DFT results

crystal, symmetry, case, functional, remark, result, measured
ordered Sc0.6Al0.4N, C2/m, "carbon substitutional on nitrogen (CN) (next to 4 Al and 2 Sc), 1 in 15", SevenNet-l3i5 (machine-learned potential), -, substitution energy 3.4 eV, -
CaF2-type CoSi2(111) surface, -, 15.5 Å film, PBE, -, surface formation energy 1.5 J/m², -
Al3InN4, Pm-3m, -, r²SCAN, doubtful: it includes the strain energy of another functional's geometry, AlN–InN mixing energy (Fm-3m endmembers as reference) 288.8 meV per atom, -
RuB2, Pmmn, "manganese substitutional on ruthenium (MnRu), 1 in 8", r²SCAN, -, density of states N(E) averaged over approximately EF ± 0.4 eV 0.210 states/eV per atom, -
GaAlPSb(11-20) surface, P3m1, 4.1 Å film, HSE06, -, computed lowest direct band-gap energy E_dir 2.415 eV, -
Cd2SeTe, R3m, "(11-20) surface, 4.5 Å film", HSE06@PBE, -, E_vac − E_CBM 3.4 eV, -
Ba2CaWO6, I4/m, -, LDA, -, cell parameter a 5.830 Å; c 8.359 Å, "a = 5.93, c = 8.397 Å (diffraction)"
W2S3Se, Cm, "sheet, 2 layers", PBE, doubtful: it includes the strain energy of another functional's geometry, cleavage energy Ecl -0.1 J/m², -
α-WSi2, -, -, WC, -, density of states N(E) averaged over approximately EF ± 0.2 eV 0.085 states/eV per atom, -
orthorhombic PtSi(010) surface, Pnma, 5.4 Å film, PET-MAD-S 1.6 (machine-learned potential), -, surface formation energy 1.6 J/m², -
Ga5N2P2As(11-20) surface, R3m, 3.6 Å film, PBE, -, E_vac − E_CBM 3.4 eV, -
AlB5N6, Cm, "neutral nitrogen vacancy defect (VN) (site 6 of 6), 36-atom cell", r²SCAN, -, net magnetic moment of the simulation cell (spin only) 1 μB; maximum atom-resolved spin moment 0.052 μB, -